Calculated properties

Calculations on AgIn<sub>2</sub>KSe<sub>4</sub> in I-4, #82 with DFT (PBE) yield a volume of 32.2 Å³/atom.

With WC, we obtain for B1 indium nitride a volume of 12.6 Å³/atom. When InN (P63mc) is measured, the volume is 15.39 Å³/atom (diffraction).

With PET-MAD-S 1.6+D3(BJ) (machine-learned potential), we obtain for calcium fluoride in P4<sub>2</sub>/mnm, #136 an energy relative to the Pnma structure of 73.12 meV/atom.

Calculations on InGa3Se4 in P3m1 with PBE+D3(BJ) yield a lattice constant a of 3.833 Å, a lattice constant c of 16.19 Å, a density of 5.160 g/cm³ and a mean distance to the nearest neighbour of 2.517 Å.

With mBJ, we obtain for rock-salt SrTe in Fm-3m a computed smallest direct gap of 3.102 eV. As measured, it has a smallest direct gap of 3.6 eV (optical spectroscopy).

Calculations on Ge<sub>2</sub>N<sub>8</sub>Si<sub>3</sub>Sn in C2/m, #12 with DFT (LDA) (remark: doubtful) yield a mean electronic relative permittivity of 6.091.

Calculations on BC<sub>2</sub>Ta in P6<sub>3</sub>mc, #186 with DFT (PBEsol) yield a formation energy of 0.54 eV/atom.

Calculations on monoclinic silver carbonate with DFT (PBEsol) yield a volume of 12.3 Å³/atom. Measurements on it find a volume of 12.57 Å³/atom (diffraction).